Task: estimate the HSE result for Ti2GaN [R-3m, no. 166].
Answer: volume per atom 13 Å³ per atom

Task: estimate the LDA result for AlB3N4 [P-43m].
Answer: volume per atom 7 Å³ per atom

Task: estimate the GGA-PBEsol result for pyrite-type PtSb2 [Pa-3].
Answer: volume per atom 22 Å³ per atom
Experiment gives it a volume of 22.28 Å³/atom (diffraction).

Q: What does TPSS give for TaSn [P6/mmm, no. 191]?
A: The volume per atom is 23 Å³ per atom.